DFT results

According to GGA-PBEsol, the manganese molybdenum nitride MnMoN₂ in P6₃/mmc, No. 194 has a total magnetic moment per atom of 0.5 Bohr magnetons per atom. At the GGA-PBE level, Mg₂Zn₂Se₃Te in P3m1, No. 156 (on the lattice of Mg2Cd2Se3Te) shows an average electron effective mass of 0.11 m₀. At the PBE+D3(BJ) level, LiVNBr in P6̄m2, No. 187 (on the lattice of LiVNCl) shows an average nearest-neighbor distance of 2.156 Å and a mean bond length between the Br site and its 3 nearest neighbours of 2.489 Å. According to PET-OMat-S+D3(BJ) (machine-learned potential), InGaSSe in P3m1, No. 156 (+4.5% biaxial strain in the (0001) plane, other dimensions held) has a ΔE vs. the undeformed cell of 30.31 meV/atom and a ⟨σ_∥⟩ (tension positive) of 3.900 GPa. At the rSCAN level, SiO2 in P6222 (remark: doubtful: it includes the strain energy of another functional's geometry) shows an E_form of -3.1 eV atom⁻¹. As measured, SiO2 (P3121) has a formation enthalpy of -910.9 kJ/mol, or -3.147 eV/atom (298 K, Kubaschewski thermochemical tables). According to GGA-PBE, HfNbSiO₆ in Imm2, No. 44 has a cell volume per atom of 10 Å³ per atom. According to GGA-PBE, the lead strontium titanium oxide PbSrTi₂O₆ in P4/mmm, No. 123 has a cell volume per atom of 12 Å³ per atom. According to r²SCAN, Cd₅MgS₃Se₃ in P3m1, No. 156 (remark: without LO-TO splitting) has a top zone-centre optical mode of 366 cm^-1. According to GGA-PBEsol, Ge₂ZrTiO₈ in Pmm2, No. 25 (on the lattice of Hf2ZrTiO8) has an average nearest-neighbor distance of 1.962 Å and a mean bond length between the Ge site and its 4 nearest neighbours of 1.951 Å. According to HSE06@PBE, GeSi5C6 in P31m has a theoretical lowest direct bandgap of 3.279 eV. According to LDA, Hg2STe in P3m1 (-1% biaxial strain in the (0001) plane) has a ΔE vs. the undeformed cell of 1.533 meV/atom and a ⟨σ_∥⟩ (tension positive) of -0.829 GPa. According to GGA-PBE, an isolated sheet of BiSbSeTe₂ (+2% biaxial strain in its plane) has an EA of 4.8 eV. At the GGA-PBEsol level, the lutetium indium gallium oxide LuInGa₂O₆ in P3̄m1, No. 164 (on the lattice of ScInGa2O6) shows a lowest q = 0 optical phonon frequency ν_opt (minus sign if imaginary) of 78.00 cm^-1. According to GGA-PBEsol, ordered Hf₀.₅Zr₀.₅O₂ in Pc, No. 7 has a theoretical lowest direct bandgap of 4.160 eV. At the SCAN level, Na2BiSbO6 in R3 (-1% biaxial strain in the (0001) plane) (remark: doubtful: the cell isn't fully relaxed) shows a harmonic mean of the directional hole effective masses of 5.277 m₀, a ΔE vs. the undeformed cell of 2.468 meV/atom and a ⟨σ_∥⟩ (tension positive) of -2.656 GPa. At the PET-MAD-S 1.6 (machine-learned potential) level, LiAsSe2 in C2/m (started as P-1) shows a Debye temperature Θ_D from the average sound velocity of 213.3 K. According to GGA-PBEsol, hexagonal ZnTe in P6₃mc, No. 186 (at 4 GPa) has a lowest q = 0 optical phonon frequency ν_opt (minus sign if imaginary) of 31.95 cm^-1, a ⟨ε_∞⟩ of 8.720 and a directionally averaged long-wavelength refractive index of 2.953. In experiments on ZnTe (F-43m) at ambient pressure, the electronic permittivity is 7.28. In experiments on ZnTe (zincblende, F-43m) at ambient pressure, the refractive index is 2.8 (at 1030 nm). At the CHGNet 0.3.0 (machine-learned potential) level, Pd₄S₅F₃ in Imm2, No. 44 (at 12 GPa) shows a cell volume per atom of 15 Å³ per atom. At the GGA-PBE level, the cobalt palladium thallium boride CoPd₅Tl₂B₂ in P4/mbm, No. 127 shows a largest local spin magnetic moment μ_spin of 1.920 μB. At the GGA-PBE level, the tantalum tungsten molybdenum silicide TaWMo₂Si₈ in I4̄m2, No. 119 shows a mass per unit volume of 7.761 g/cm³, an average nearest-neighbor distance of 2.639 Å, a unit-cell parameter a of 4.580 Å, a c of 15.94 Å and a mean bond length between the Ta site and its 10 nearest neighbours of 2.655 Å. At the GGA-PBEsol level, hexagonal Na₃Sb in P6₃/mmc, No. 194 shows a lowest q = 0 optical phonon frequency ν_opt (minus sign if imaginary) of 46.51 cm^-1. At the PET-OMAD-S+D3(BJ) (machine-learned potential) level, InGa3Te4 in P3m1 (+0.8% biaxial strain in the (0001) plane) shows a cell volume per atom of 29 Å³ per atom. At the GGA-PBEsol level, rock-salt MgSe shows a ν_VRH of 0.223, a polycrystalline longitudinal elastic wave velocity v_l of 5.425 km/s, a v_t (polycrystal) of 3.240 km/s and a Debye temperature Θ_D from the average sound velocity of 391.9 K. According to optB88-vdW, the strontium zirconium niobium oxide Sr₂ZrNbO₆ in P4/mmm, No. 123 (at 9 GPa) has a density of states within about 0.2 eV of the Fermi energy of 0.193 states/eV per atom.